Calculated properties

1. AuInNb₆ (No. 123): r2SCAN meta-GGA volume per atom 18 Å3/atom
2. H₄Mg₂Pd (No. 62), spin-paired calculation: r2SCAN meta-GGA volume per atom 10 Å3/atom
3. BeTe₂Zn (No. 122): HSEsol volume per atom 25 Å3/atom
4. Ba₂O₈Sn₃ (No. 166): r2SCAN meta-GGA volume per atom 16 Å3/atom
5. BGaO₄Zn (No. 146): r2SCAN meta-GGA volume per atom 11 Å3/atom
6. Be₂Pt₂Y (No. 139): DFT-LDA volume per atom 14 Å3/atom
7. tolbachite (cupric chloride) (No. 12): r2SCAN meta-GGA volume per atom 23 Å3/atom [measured: volume = 21.92 Å³/atom (diffraction)]
8. scandium vanadate (ScVO₄) (No. 13): r2SCAN meta-GGA volume per atom 10 Å3/atom [measured: ScVO4 (I41/amd): volume = 11.79 Å³/atom (296 K, diffraction)]